DFT results

formula, space group, system, method, remark, cell volume per atom [A^3/atom], measured
CrTi2, Cmcm, -, vdW-DF3-opt1, -, 14.6, -
BiO4Rb2Sb, C2, -1.5% axial strain in the [100] direction, r2SCAN, -, 21.1, -
B2W, Pmmn, -, PBEsol, -, 9.4, B2W (P6/mmm): volume = 8.03 Å³/atom (diffraction)
OSiTi2, R3m, -, MACE-MPA-0 (machine-learned potential), doubtful: it relaxed to a cell whose proportions differ from the given one's by over 8%, 12.3, -
Pb3Si4Ge7, R3m, -, PBEsol, -, 25.3, -
thortveitite (Sc2Si2O7), C2/m, +2.4% biaxial strain in the (001) plane, MS1, -, 12.0, unstrained Sc2Si2O7 (C2/m): volume = 11.47 Å³/atom (diffraction)
Cu6InSn, P-6m2, -, MACE-MPA-0 (machine-learned potential), -, 14.4, -
As4Ga6PSb, P3m1, -, r2SCAN, -, 23.3, -
rock-salt BaO, Fm-3m, -, r2SCAN, -, 21.3, -
CGeTa3, Cmcm, -, r2SCAN, -, 14.5, -
P4Ru6Ti, P-6m2, -, PET-OMAD-S (machine-learned potential), -, 13.2, -
Ni3S, Cmcm, -, r²SCAN+rVV10, -, 11.5, -
SrNiSn3, I4mm, -, PBEsol, -, 24.0, volume = 24.44 Å³/atom (diffraction)
AlMg2Sc, P4/mmm, -, LDA, -, 19.6, -
Ga3InP4, Pm, P = 3 GPa, r²SCAN+D3(BJ)-ATM, -, 20.6, -
Cu2S2SiTe, Imm2, -, PBEsol, -, 19.6, -
Zn4AsPN6, Cm, -, PET-OMAD-S (machine-learned potential), -, 11.0, -
Br6Cs2Mo, Fm-3m, -, PET-OMat-S (machine-learned potential), -, 37.9, -
Ca3N2, C2/m, -, r2SCAN, -, 17.1, -
In2PSb, R3m, P = 1.5 GPa, PBEsol, -, 29.0, -
ReS5TeW2, Cm, -, r²SCAN+D3(BJ), -, 19.5, -
AsLi3, Fm-3m, -, HSE06, -, 14.1, AsLi3 (P63/mmc): volume = 16.27 Å³/atom (diffraction)
Mg6NiPtPd4, I4/mmm, -, r2SCAN, -, 15.3, -
GdI6In2Rb, R3, -, r2SCAN, -, 48.6, -